DFT results

LAK gives SrNbPSe2 in P4/mmm a calculated band gap of 0.0 eV.

HSE12 predicts that CaLa2CoO6 (calcium lanthanum cobalt oxide) in R-3 has a magnetic moment of 0.1 μB per atom.

DFT-PBEsol gives intermetallic Fe3Pt in Immm a formation energy of 0.0 eV per atom.

PET-MAD-S 1.6 (machine-learned potential) gives ScF3 (scandium fluoride) in P63/mmc a volume of 10 Å³ per atom. Measurements on ScF3 (Pm-3m) find a volume of 16.15 Å³/atom (300 K, diffraction).

DFT-PBEsol gives Zn4CdSe3Te2 in Cm a volume of 26 Å³ per atom.

PBEsol+DMFT predicts that Ni6FeIr in P-3m1 has a largest lasting moment of a d shell in the paramagnet of 2.701 μB and a largest instantaneous moment of a d shell of 2.873 μB.

DFT (LDA) gives ZrTi3V8N4 (zirconium titanium vanadium nitride) in I4mm a density of states within about 0.4 eV of the Fermi level of 0.840 states/eV per atom.

DFT (LDA) predicts that intermetallic SrCu4Sn in F-43m (remark: doubtful: the gap is so narrow that the bands may be crossed or inverted) has a calculated band gap of 0.0 eV.

hybrid DFT (HSE06) gives U3Si2C2 in I4/mmm (remark: doubtful: it includes the strain energy of another functional's geometry) a formation energy of -0.5 eV per atom.

DFT-PBEsol predicts that intermetallic YSc3Ru6Ni2 in R3m has a volume of 16 Å³ per atom.

DFT-PBEsol predicts that TiCrP (titanium chromium phosphide) in P-62m ((0001)-plane biaxial strain: +2.4%) has a volume of 13 Å³ per atom. As measured, unstrained TiCrP (P-62m) has a volume of 12.96 Å³/atom (diffraction).

HSE06+BSE predicts that Li2MgCl4 (lithium magnesium chloride) in Cmmm (in the unit cell of Li2MgBr4) has a binding energy of the lowest direct exciton of 0.927 eV, an energy of the lowest bright exciton of 5.675 eV and a refractive index at 589 nm with excitons of 1.789.